zeta′-Au5Sn: calculated and measured properties

Volume
- calculated, r2SCAN+SOC: 18.21 Å³/atom
- calculated, CHGNet 0.3.0 (machine-learned potential): 19.09 Å³/atom
- calculated, revTPSS: 17.81 Å³/atom
- calculated, vdW-DF3-opt2: 18.4 Å³/atom
- calculated, DFT-PBE: 18.9 Å³/atom
- calculated, MS-PBEl: 17.89 Å³/atom
- calculated, PET-OMat-S (machine-learned potential): 18.9 Å³/atom
- calculated, r2SCAN-L: 18.96 Å³/atom
- calculated, DFT-HSE06: 18.41 Å³/atom
- calculated, HSE12: 18.37 Å³/atom
- calculated, DFT-r2SCAN: 18.39 Å³/atom
- calculated, vdW-DF-cx: 18.06 Å³/atom
- calculated, DFT (LDA): 17.59 Å³/atom
- calculated, DFT-PBEsol: 17.88 Å³/atom
- lab: 17.88 Å³/atom (diffraction)

Density
- calculated, DFT (LDA): 17.34 g/cm³
- calculated, DFT-PBEsol: 17.09 g/cm³
- calculated, DFT-r2SCAN: 16.6 g/cm³
- calculated, DFT-PBE: 16.16 g/cm³
- calculated, r2SCAN+rVV10: 16.91 g/cm³
- lab: 17.08 g/cm³ (ζ', hcp)
- lab: 16300 kg/m³, or 16.3 g/cm³ (ζ')

Formation energy
- calculated, DFT-r2SCAN: -0.009 eV/atom
- calculated, DFT-PBEsol: -0.064 eV/atom
- calculated, DFT (LDA): -0.064 eV/atom
- calculated, DFT-PBE: -0.048 eV/atom
- calculated, vdW-DF-cx: -0.049 eV/atom
- calculated, vdW-DF3-opt2: -0.05 eV/atom
- calculated, r2SCAN+rVV10: -0.018 eV/atom
- calculated, r2SCAN+SOC: -0.006 eV/atom
- calculated, PW91: -0.052 eV/atom
- calculated, PET-OMAD-S (machine-learned potential): -0.053 eV/atom
- calculated, r2SCAN-L: -0.01 eV/atom
- calculated, AM05: -0.07 eV/atom
- calculated, DFT-HSE06: -0.038 eV/atom
- calculated, PET-MAD-S 1.6 (machine-learned potential): 0.005 eV/atom
- lab: -34.8 kJ/mol, or -0.0601 eV/atom (formation enthalpy, ζ′, hcp)